compound; symmetry; case; functional; volume per atom [A^3/atom]; measured
orthorhombic AgLiTa₂S₆; Cmmm; at a pressure of 6 GPa; PET-OMAD-S (machine-learned potential); 18.4; -
B2 CoGa; Pm3̄m; (001) biaxial strain, ε = -4.5%; LDA; 10.9; unstrained CoGa (Pm-3m): volume = 11.92 Å³/atom (diffraction)